crystal & space group & method & result & measured \\
\hline
antimony telluroiodide (SbTeI) & C2/m & r²SCAN0 & volume per atom 37.3 Å³ per atom & volume 34.63 Å³/atom (diffraction) \\
ZrSiO4 & I41/amd & DFT (PBE) & static relative permittivity 13.6 & static permittivity 12 (tetragonal) \\